BaTm2NiO5 (Immm): calculated and measured properties

Volume: calculated: GGA-PBE 13.44 Å³/atom; r2SCAN+U 13.2 Å³/atom | experiment: 13.41 Å³/atom (diffraction)